Simulation summary

[optB88-vdW] Co5Cr (#8), (010) surface, 6.2 Å thick film (remark: doubtful: the cells may be in different spin or electronic states, so their differences needn't come from the stated change): workfunction = 4.31 eV
[PET-OMAD-S (machine-learned potential)] Mg6SrZn4 (#187), Mg_i⁰ center, 33-atom supercell, elemental reference states: defect formation enthalpy ΔHf = 1.46 eV
[r²SCAN+D3(BJ)] ordered AgBr0.5I0.5 (#186), two-dimensional crystal, 3 layers thick: cleavage energy = 0.26 J/m²
[r²SCAN] zinc-blende aluminium arsenide (#216): calculated max. energy gap near EF = 1.813 eV, calculated HOMO-LUMO gap = 1.813 eV [observed: band gap = 2.23 eV (4 K)]
[GGA-PBEsol] Ga3LaPt (#107), (100) surface, 10.8 Å thick film: surface energy per unit area = 1.27 J/m²
[PBEsol+D3] boron disulfide (#14), Ge_B center (site 2 of 2), 1 in every 8 substituted (remark: doubtful): total spin moment ms of the cell = 0.319 μ_B, maximum local spin moment = 0.030 μ_B
[WC] GaLa4Sn3 (#25), Zn_Sn center (site 2 of 3), 1 in every 12 substituted (remark: doubtful: it includes the strain energy of another functional's geometry): substitutional energy = 1.74 eV
[GAM] GaGe3Ni4Sc2 (#115), Zn_Ga center, 1 in every 4 substituted: density of states N(E) averaged over approximately EF ± 0.4 eV = 0.648 states/eV per atom
[BEEF-vdW] Ge8NbTi3 (#21): density of states N(E) averaged over approximately EF ± 0.4 eV = 0.341 states/eV per atom
[HSE] GeS5Sr4 (#79), In_Sr center, 1 in every 16 substituted: total spin moment ms of the cell = 1 μ_B, maximum local spin moment = 0.346 μ_B
[GGA-PBEsol] ordered Cd0.5Hg0.5Te (#6), Ga_Hg center (site 1 of 3), 1 in every 6 substituted: substitutional energy = 0.22 eV
[r²SCAN] MgN2Zr (#141), (110) surface, 4.7 Å thick film: electron affinity = 3.32 eV
[optB88-vdW] Hf4MoPd (#123), (110) surface, 9.4 Å thick film (remark: doubtful: it includes the strain energy of another functional's geometry): surface energy per unit area = 1.93 J/m²
[AM05] scheelite-type rubidium perrhenate, (001) surface, 13.0 Å thick film: surface energy per unit area = 0.12 J/m²
[HSEsol] BaLa5Sb6 (#12), (010) surface, 13.9 Å thick film: calculated bandgap = 0.00 eV
[v2-sregTM] InMgPd14 (#123), V_Pd⁰ center (site 3 of 5), 32-site supercell: density of states N(E) averaged over approximately EF ± 0.4 eV = 1.187 states/eV per atom
[DSH] ordered Ba0.5Sr0.5O (#65): calculated bandgap = 4.77 eV
[HSE06+D3(BJ)] Hf2Nb2S10Zr (#156), Li_i⁰ center, 45-atom supercell, elemental reference states (remark: doubtful: it includes the strain energy of another functional's geometry): defect formation enthalpy ΔHf = -2.07 eV
[GGA-PBEsol] Ca5Pd2 (C2/c), (001) surface, 7.6 Å film: density of states N(E) averaged over approximately EF ± 0.2 eV = 0.603 states/eV per atom
[r²SCAN+rVV10] Ga2GeO5 (Pnnm), Cd substituting for Ga (6-fold site), 1 in 8 (remark: doubtful: the moment doesn't fit the electron count, so bands are partly filled on this k-mesh): total spin moment ms of the cell = 0.500 μ_B, maximum local spin moment = 0.121 μ_B
[r²SCAN] Pt2Pd (I4/mmm), neutral Pd vacancy, 27-atom cell, Pd-rich: defect formation enthalpy ΔHf = 1.08 eV
[GGA-PBEsol] Fe3CoNi4 (R3m), Ga substituting for Ni (site 4 of 4), 6.25% Ga: density of states N(E) averaged over approximately EF ± 0.4 eV = 1.214 states/eV per atom, DOS spin polarization near EF = -33.66 %, total spin moment ms of the cell = 43.99 μ_B, maximum local spin moment = 2.462 μ_B
[GGA-PBEsol] TiNiCu2 (P4/nmm), (001) surface, 10.4 Å film: density of states N(E) averaged over approximately EF ± 0.2 eV = 0.697 states/eV per atom
[MS-PBEl] MoReSn2W2 (#63) (remark: doubtful: it includes the strain energy of another functional's geometry): formation energy from the elements = 0.05 eV per atom